crystal & space group & case & observed & functional & remark & result \\
\hline
rhombohedral Cr1 Mn3 W2 & R$\bar{3}$m, #166 & - & - & r2SCAN & - & Curie-Weiss temperature θ$_{CW}$ -1430 K \\
rhombohedral Sb8 Te9 & R$\bar{3}$m, #166 & hole carriers & - & HSE06+SOC & - & maximum S²σ/τ at 300 K 4.5 ×10¹⁰ W/(m K² s); maximum S²σ/τ at 600 K 9.0 ×10¹⁰ W/(m K² s) \\
orthorhombic Mg1 O4 Se1 & Pnma, #62 & C substitutional on O (C$_\text{O}$), Wyckoff position 8d at (0.12, 0.05, 0.33) & - & r2SCAN with HSE06 band edges & - & zero-phonon line for electron capture in charge state +2 3.12 eV \\
triclinic Ag2 O7 W2 & P$\bar{1}$, #2 & Nb substitutional on W (Nb$_\text{W}$), Wyckoff position 2i (0.23, 0.79, 0.05), chemical potentials set by the decomposition products & - & r2SCAN with HSE06 band edges & further charges may be stable & energy of defect formation with the Fermi level at the gap centre 0.35 eV \\
RbMnH2Cl8 & P-1 & - & - & r2SCAN+U+rVV10 & - & conduction-band density-of-states effective mass 4.7 m_0; CB effective density of states at 300 K 2.5e+20 per cm³; energy offset of the next same-spin conduction band 0.62 eV; effective mass (holes) 1.3 m_0; DOS effective mass m*$_{DOS}$ (holes) 3.1 m_0; VB effective density of states at 300 K 1.4e+20 per cm³ \\
triclinic As2 S4 Sr1 & P1, #1 & - & - & r2SCAN+rVV10 & - & rms vibrational amplitude of strontium along a single axis at T = 0 K 0.049 angstrom; rms vibrational amplitude of arsenic along a single axis at T = 0 K 0.048 angstrom; rms vibrational amplitude of sulfur along a single axis at T = 0 K 0.060 angstrom \\
hexagonal F6 K2 Ti1 & P6$_3$mc, #186 & hole carriers & - & HSE06+SOC & The holes are so heavy that they may hop rather than move in bands, which the calculation assumes & maximum S²σ/τ at 300 K 11 ×10¹⁰ W/(m K² s); maximum S²σ/τ at 600 K 12 ×10¹⁰ W/(m K² s); maximum S²σ/τ at 900 K 12 ×10¹⁰ W/(m K² s) \\
orthorhombic Hf3 Ir2 Mn1 & Cmmm, #65 & - & - & r2SCAN & - & formation energy relative to the convex hull 51 meV per atom \\
Cs2LiMn(CN)6 & C2/m & - & Cs2LiMn(CN)6 (Fm-3m): volume 18.96 Å³/atom (diffraction) & r2SCAN & - & atomic volume 18.5 A^3/atom \\
monoclinic HfO2 & P21/c & interstitial Ti, in the growth that favours it most & - & r2SCAN with HSE06 band edges & - & energy of defect formation with the Fermi level at the gap centre 0.61 eV \\
orthorhombic Fe3 Pt1 & Cmcm, #63 & - & - & r2SCAN+SOC & - & Pt orbital magnetic moment (spin quantization axis along b) 0.122 μB; local orbital moment on Pt for spin quantisation along the c axis 0.116 μB \\
tetragonal Al7 Au1 La2 & P$\bar{4}$m2, #115 & - & - & r2SCAN & - & magnitude of e²qQ/h at the Au site 177 MHz; maximum gold nuclear quadrupole resonance (NQR) frequency 88.5 MHz \\
hexagonal Nb3 S6 Y1 & P6$_3$/mcm, #193 & hole carriers & - & r2SCAN+SOC & The undoped crystal's own electrons and holes change the coefficient by 10 μV/K or more up to 10¹⁸ per cm³ at 600 K and up to 10¹⁹ at 900 K, and the second set's often at heavier doping and lower temperature too. Those values hang on the gap, and on giving electrons and holes the same relaxation time. r2SCAN usually makes a gap too narrow. HSE06 gives these bands a gap of 0.85 eV & Seebeck coefficient at 900 K and a carrier concentration of 1e+18 cm⁻³ 28 uV/K \\
hexagonal Ni1 Pt3 & P$\bar{6}$m2, #187 & - & - & r2SCAN & - & DOS at the Fermi level (SOC included) 0.86 per eV per atom \\
(O2)FeF6 & P-1 & - & - & r2SCAN+rVV10 shifted to the HSE06 gap & - & refractive index extrapolated to infinite wavelength 1.97; high-frequency dielectric constant 3.92; index of refraction n for 589 nm light 2.13; Δn(λ → ∞) 0.422; optical anisotropy Δn (589 nm) 0.619; photon energy hν at the 1 per micron onset of direct absorption 2.75 eV \\
tetragonal Cu1 Ga2 Ir4 Sc1 & P4/mmm, #123 & - & - & r2SCAN & - & magnitude of e²qQ/h at the Ir site 88.3 MHz; maximum iridium nuclear quadrupole resonance (NQR) frequency 46.3 MHz \\